{"compound": "zinc-blende gallium monophosphide", "method": "CHGNet 0.3.0+D3(BJ) (machine-learned potential)", "volume [Å³ per atom]": 20, "experiment": "volume = 20.24 Å³/atom (diffraction)"}
{"compound": "trigonal TaWMoP₃", "space_group": "P3m1", "system": "(112̄0) facet, 6.5 Å thick film", "method": "r2SCAN", "density of states within about 0.2 eV of the Fermi level [states/eV per atom]": 0.823}
{"compound": "trigonal SnSi₃CGe₃", "space_group": "P3m1", "system": "neutral vacancy on the germanium sublattice (V_Ge) (site 2 of 3), 32-atom simulation cell", "method": "PBEsol", "mean outward shift of the defect site's first shell of neighbours [Å]": -0.294, "largest shift of a host atom [Å]": 0.412}
{"compound": "monoclinic GeSi₂N₄", "space_group": "Pm", "method": "PBEsol", "mean distance from Si to its 4 nearest neighbours [Å]": 1.747}
{"compound": "trigonal HfSSe", "space_group": "P3m1", "system": "atomically thin sheet, 5 layers thick", "method": "PBE", "electron effective mass [electron masses]": 0.40}
{"compound": "PdNi2", "space_group": "P-3m1", "system": "(10-10) surface, 9.1 Å film", "method": "MACE-MPA-0 (machine-learned potential)", "surface energy [J/m²]": 1.9}
{"compound": "cubic cobalt metal (Co)", "space_group": "Fm3̄m", "method": "PBE", "density of states within about 0.2 eV of the Fermi level [states/eV per atom]": 1.143, "mean Fermi velocity [10⁵ m/s]": 3.768, "spin polarisation near the Fermi level [%]": -74.30, "largest spin moment on one atom [μB]": 1.619, "experiment": "Co (cubic close-packed (fcc), nanocrystalline, Fm-3m): ordered moment = 1.8 μB (film, 21.6 nm, for Co, 300 K, SQUID magnetometry)"}
{"compound": "TiO2(B)", "space_group": "C2/m", "system": "(001) surface, 6.3 Å film", "method": "PBE", "surface energy [J/m²]": 0.4, "experiment": "TiO2 (rutile, P42/mnm): mean surface energy = 2.2 J/m² (anhydrous surface)"}
{"compound": "trigonal Mg₅ZnO₆", "space_group": "P31m", "method": "rigid-ion Morse (force field)", "volume [Å³ per atom]": 12}
{"compound": "monoclinic GaScO₃", "space_group": "C2/m", "method": "MACE-MPA-0 (machine-learned potential)", "volume [Å³ per atom]": 12}
{"compound": "monoclinic HfSnS₂Se₂", "space_group": "Pm", "method": "PBE+D3(BJ)", "lattice constant a [Å]": 5.967, "lattice constant b [Å]": 3.675, "lattice constant c [Å]": 6.538, "density [g/cm³]": 6.015, "mean distance to the nearest neighbour [Å]": 2.583, "β of the conventional cell [°]": 91.07}
{"compound": "Bi2Se2Te", "system": "sheet", "method": "SCAN", "electron affinity [eV]": 5.0}
{"compound": "orthorhombic TaNbW₂Si₈", "space_group": "Cmm2", "method": "PET-OMat-S (machine-learned potential)", "formation energy [eV per atom]": -0.4}
{"compound": "orthorhombic TaVO₄", "space_group": "Cmmm", "system": "(010) facet, 6.7 Å thick film", "method": "PBE", "magnetic moment [μB per atom]": 0.3}
{"compound": "tetragonal double perovskite Sr₂GaSbO₆", "system": "(100) facet, 11.0 Å thick film", "method": "WC", "ionization energy [eV]": 5.8}
{"compound": "rhombohedral copper chromium disulfide (CuCrS₂)", "space_group": "R3m", "system": "chromium-site manganese (Mn_Cr), 1/7 substitution", "method": "LDA", "net spin moment of the cell [μB]": 21.93, "largest spin moment on one atom [μB]": 3.614}
{"compound": "ScBi2FeO6", "space_group": "R3", "system": "neutral Bi vacancy (site 2 of 2), 30-atom cell, from the pure elements", "method": "WC", "remark": "not the ground state; doubtful: it includes the strain energy of another functional's geometry", "formation energy [eV]": 3.6}
{"compound": "trigonal WMoSe₂Te₂", "space_group": "P3m1", "system": "neutral hydrogen interstitial defect (Hᵢ), 24-atom simulation cell", "method": "rev-vdW-DF2", "calculated widest gap near the Fermi level [eV]": 0.325, "calculated gap between filled and empty levels [eV]": 0.000}
{"compound": "trigonal CdZn₃Te₄", "space_group": "P3m1", "system": "neutral vacancy on the zinc sublattice (V_Zn) (site 2 of 3), 32-atom simulation cell, with respect to the elemental phases", "method": "PET-OMat-S (machine-learned potential)", "formation energy [eV]": 2.0}
{"compound": "tetragonal tin monophosphide", "system": "(100) facet, 7.6 Å thick film", "method": "PW91", "remark": "doubtful: it includes the strain energy of another functional's geometry", "surface energy [J/m²]": 0.5}
{"compound": "monoclinic MgCdZn₂O₄", "space_group": "Pm", "method": "LDA", "shear modulus (Hill average) [GPa]": 32.54, "Young's modulus (Hill average) [GPa]": 90.34}
{"compound": "epsilon-FeSi-type nickel monosilicide", "system": "(001) facet, 9.0 Å thick film", "method": "r2SCAN", "density of states within about 0.2 eV of the Fermi level [states/eV per atom]": 0.305}
{"compound": "monoclinic InAl₄Sb₅", "space_group": "Cm", "system": "aluminum-site cadmium (Cd_Al) (site 3 of 4), 1/12 substitution", "method": "PBEsol", "lattice constant a [Å]": 7.657, "lattice constant b [Å]": 4.424, "lattice constant c [Å]": 18.20, "mean distance from the doped site to its 4 nearest neighbours [Å]": 2.769, "change in volume per atom [%]": 0.585}
{"compound": "hexagonal Ni₃Sn", "system": "(0001) facet, 4.2 Å thick film", "method": "PBE", "density of states within about 0.2 eV of the Fermi level [states/eV per atom]": 1.404}
{"compound": "cubic cadmium monoxide (CdO)", "space_group": "F4̄3m", "system": "cadmium-site yttrium (Y_Cd), with 6.25% yttrium", "method": "PBEsol", "calculated gap between filled and empty levels [eV]": 0.000}
{"compound": "rhombohedral Ti₄CN₃", "space_group": "R3̄m", "system": "(112̄0) facet, 6.0 Å thick film", "method": "r2SCAN", "work function [eV]": 3.5}
{"compound": "rhombohedral MoRe₃S₄Te₄", "space_group": "R3m", "method": "SCAN", "remark": "doubtful", "density of states within about 0.4 eV of the Fermi level [states/eV per atom]": 0.251}
{"compound": "monoclinic SnGe₂Sb₆S₃Te₉", "space_group": "Cm", "system": "neutral antisite tellurium on the antimony sublattice (Te_Sb) (site 2 of 4), 42-atom simulation cell, with respect to the elemental phases", "method": "PET-OMAD-S (machine-learned potential)", "remark": "doubtful: it includes the strain energy of another functional's geometry", "formation energy [eV]": 1.0}
{"compound": "KO₃Cl phase II", "system": "(112̄0) facet, 8.6 Å thick film", "method": "r2SCAN", "calculated smallest direct gap [eV]": 5.932, "experiment": "bulk KO3Cl (P21/m): band gap = 8.0 eV (reflection and photoemission yield spectra)"}
{"compound": "rhombohedral caesium hexafluoroantimonate (CsSbF₆)", "space_group": "R3̄", "system": "(112̄0) facet, 11.3 Å thick film", "method": "LDA", "electron affinity [eV]": 4.7}
{"compound": "gamma-brass Au₅Cd₈", "method": "PBE", "remark": "doubtful", "density of states within about 0.4 eV of the Fermi level [states/eV per atom]": 0.226}
{"compound": "monoclinic scandium orthotantalate (ScTaO₄)", "space_group": "C2/c", "method": "PBE", "volume [Å³ per atom]": 11}